Calculated properties

(11-20)-oriented trigonal GaPbIO6 surface (#149), 10.3 Å slab by DFT (PBEsol) => specific surface energy 0.98 J m-2
ScOI, bromine-on-iodine substitution (Br_I) (2-fold site) in a sheet, 25% Br doping by TASK => computed width of the largest electronic gap close to E_F 2.822 eV, computed E_gap (HOMO-LUMO) 2.822 eV
cubic La6Al2O (#225), neutral vacancy on the lanthanum sublattice (V_La), 36-atom simulation cell, with respect to the elemental phases by MACE-MPA-0 (machine-learned potential) => E_form 0.90 eV
(10-10)-oriented hexagonal TiCu3Al2 surface (#194), 3.5 Å slab by HSE06 hybrid DFT => density of states within about 0.2 eV of the Fermi energy 0.611 states/eV per atom
Ac4CoCl5 (Immm), (100) surface, 8.0 Å film by DFT (PBEsol) => specific surface energy 0.61 J m-2
hexagonal Ti6FeIn2 (#189), neutral vacancy on the titanium sublattice (V_Ti) (13-fold site), 27-atom simulation cell, with respect to the elemental phases by HSE06 hybrid DFT (remark: doubtful: it includes the strain energy of another functional's geometry) => E_form 1.83 eV
Y2Pt6Si (C2/m), (001) surface, 11.7 Å film by r2SCAN meta-GGA => WF 4.65 eV
hexagonal Ca6FeN5 (#193) by r2SCAN+rVV10 (remark: doubtful: the cells may differ in a second way, such as a distortion that only some of them made, so their differences needn't come from the stated change) => density of states within about 0.4 eV of the Fermi energy 0.196 states/eV per atom
cubic SrSiO3 (#221) by revM11 => computed width of the largest electronic gap close to E_F 10.78 eV, computed E_gap (HOMO-LUMO) 10.78 eV
tetragonal SrLaGe4 (#119), neutral vacancy on the strontium sublattice (V_Sr), 30-atom simulation cell, with respect to the elemental phases by r2SCAN meta-GGA => E_form 3.01 eV
Y3PSb2 (I4/mmm) by r2SCAN meta-GGA => lattice parameter a 4.282 Å, c lattice constant 18.07 Å, crystal density 5.425 g/cc, mean nearest-neighbour distance 2.929 Å, minimum atomic pair distance r_min 2.825 Å
In3AlP2Sb2 (Fmm2), neutral Sb vacancy, 32-atom cell, from the pure elements by HSE06 hybrid DFT (remark: doubtful: it includes the strain energy of another functional's geometry) => E_form 2.35 eV
monoclinic Cd4HgO5 (#12), sulfur-on-oxygen substitution (S_O) (next to 6 Cd), 1 in every 15 substituted by DFT-LDA => density of states within about 0.4 eV of the Fermi energy 0.308 states/eV per atom
(1 0 0)-oriented tetragonal Cs2VCl4Br2 surface (#139), 11.0 Å slab by DFT-LDA => computed band gap E_g 0.00 eV
tetragonal CaRhNiSi2 (#119), neutral vacancy on the silicon sublattice (V_Si), 25-atom simulation cell, with respect to the elemental phases by HSE06 hybrid DFT (remark: doubtful: it includes the strain energy of another functional's geometry) => E_form 2.49 eV
(1 0 1)-oriented α-TeO2 surface (#92), 8.1 Å slab by r2SCAN meta-GGA => specific surface energy 0.39 J m-2
trigonal ZrPt3Se5Te3 (#156), sulfur-on-selenium substitution (S_Se) (site 5 of 5), 1 in every 15 substituted by r2SCAN+rVV10 => lattice parameter a 3.853 Å, c lattice constant 22.28 Å, doped-site bond distance d_avg, averaged over the 3 nearest neighbours 2.585 Å, change in average atomic volume -0.235 %
(1 1 0)-oriented tetragonal LiGaO2 surface (#122), 6.3 Å slab by HSE06 hybrid DFT => computed band gap E_g 4.39 eV; vs experiment: bulk LiGaO2 (Pna21): band gap 5.6 eV (powder, optical band gap)
orthorhombic Eu2GeAs2 (#36) by MACE-MPA-0 (machine-learned potential) => heat of formation -0.88 eV per atom
rhombohedral Nb4MoS10 (#160), neutral vacancy on the niobium sublattice (V_Nb) (site 3 of 4), 45-atom simulation cell, with respect to the elemental phases by r2SCAN+D3(BJ)-ATM => E_form 5.66 eV
tetragonal CaRuCoSi2 (#119), nickel-on-cobalt substitution (Ni_Co), 1 in every 5 substituted by DFT (PBEsol) => ΔE_sub -0.25 eV
tetragonal Ca4BiTe2I (#139), neutral interstitial hydrogen (H_i), 32-atom simulation cell, with respect to the elemental phases by SevenNet-0 (machine-learned potential) => E_form 0.17 eV
orthorhombic Ta4Cr3 (#65), vanadium-on-tantalum substitution (15-fold site), 1 in every 16 substituted by HSE06 hybrid DFT => ΔE_sub 0.64 eV
(0 0 1)-oriented monoclinic KMnCl3 surface (#11), 8.0 Å slab by DFT (PBEsol) (remark: not the ground state) => largest single-site spin moment (m_max) 4.271 μB
orthorhombic Mg2SiO4 (#36) by DD-r2SCANH => computed width of the largest electronic gap close to E_F 8.797 eV, computed E_gap (HOMO-LUMO) 8.797 eV; vs experiment: Mg2SiO4 (forsterite, Pnma): band gap 8.8 eV
(3 1 1)-oriented cubic BaBi3 surface (#221), 9.1 Å slab by r2SCAN meta-GGA (remark: doubtful) => density of states within about 0.2 eV of the Fermi energy 0.393 states/eV per atom
tetragonal LaRhGa (#129), lead-on-gallium substitution (Pb_Ga), 1 in every 8 substituted by OFR2 (remark: doubtful: it includes the strain energy of another functional's geometry) => ΔE_sub 0.68 eV
Sc2MoSi2 (P4/mbm), (100) surface, 10.0 Å film by HSE06 hybrid DFT => computed band gap E_g 0.00 eV
tetragonal TiAgZn2 (#123) by SOGGA => density of states within about 0.4 eV of the Fermi energy 0.756 states/eV per atom
Zr3TiSe8 (R-3m), In substituting for Zr, 1 in 6 by PBEsol+DMFT => largest screened d-shell local moment in the paramagnetic phase 0.035 μB, largest unscreened (instantaneous) d-shell local moment 1.409 μB
cubic MgZnSc4Se8 (#216) by r2SCAN meta-GGA => volume per atom 24.4 Å^3/atom
cubic Zr3Zn3N (#227) by HISS => density of states within about 0.4 eV of the Fermi energy 0.500 states/eV per atom